C16H10Cu3N7S3 (P1): theory against experiment

Volume: calculated: r2SCAN+rVV10 12 Å³/atom | expt.: 12.88 Å³/atom (293 K, diffraction)